First-principles data

crystal & space group & case & theory & remark & result & experiment \\
\hline
ScInOSe2 & P4/nmm & - & SevenNet-l3i5 (machine-learned potential) & - & G$_{Hill}$ 22.33 GPa; polycrystalline Young's modulus (Hill) 57.43 GPa; Poisson's ratio from the Hill-averaged bulk and shear moduli 0.286; isotropic aggregate V$_P$ 3.770 km/s; aggregate shear-wave velocity V$_S$ 2.063 km/s; Θ$_D$ (elastic) 247.8 K & - \\
Ca$_2$SrHf$_2$O$_7$ & No. 139 & - & DFT (r2SCAN) & - & lowest q = 0 optical phonon frequency ν$_{opt}$ (minus sign if imaginary) -108.2 cm⁻¹ & - \\
In4P3Sb & I-42m & - & DFT-PBEsol & - & enthalpy of formation -0.1 eV per atom & - \\
WS3 & Pmma & - & DFT-PBEsol & - & largest normal-mode wavenumber at the simulation cell's Brillouin-zone center 537.0 cm⁻¹ & - \\
ordered Mo$_{1.5}$W$_{1.5}$Pt & No. 155 & same cell size and shape as Ta$_3$Mo$_3$Pt$_2$ & DFT (r2SCAN) & without LO-TO splitting & ω$_{max}$(Γ) 218 cm⁻¹ & - \\
Cs2PbCl2At2 & I4/mmm & +2% uniaxial strain along [110], other dimensions held & B3LYP & - & calculated E$_g$ 3.5 eV & - \\
Ag$_2$PS$_3$ & No. 44 & - & DFT-PBEsol & - & mean atomic volume 21 Å³/atom & Ag2PS3 (P212121): volume = 20.21 Å³/atom (diffraction) \\
ordered In$_{0.25}$Al$_{0.75}$P$_{0.5}$Sb$_{0.25}$As$_{0.25}$ & No. 38 & at a pressure of 1.5 GPa & DFT-PBEsol & without LO-TO splitting & ω$_{max}$(Γ) 402 cm⁻¹ & - \\
W5Cr & P4/mmm & on the lattice of V5Cr & AM05 & - & mean density of states in a window of roughly ±0.2 eV centred on E$_F$ 0.501 states/eV per atom & - \\
InGa$_2$P$_2$Sb & No. 8 & - & PET-OMAD-S (machine-learned potential) & - & K$_0$ 62 GPa & - \\
Co$_6$Zn$_3$Si$_2$Ge & No. 65 & +2% (001) biaxial strain & OFR2 & - & mean density of states in a window of roughly ±0.4 eV centred on E$_F$ 0.562 states/eV per atom; E$_{strain}$ 2.289 meV/atom; mean in-plane stress σ$_∥$ (positive = tensile) 2.982 GPa & - \\
Cu$_4$InSn & No. 216 & - & hybrid DFT (HSE06) & doubtful: it includes the strain energy of another functional's geometry & enthalpy of formation 0.0 eV per atom & - \\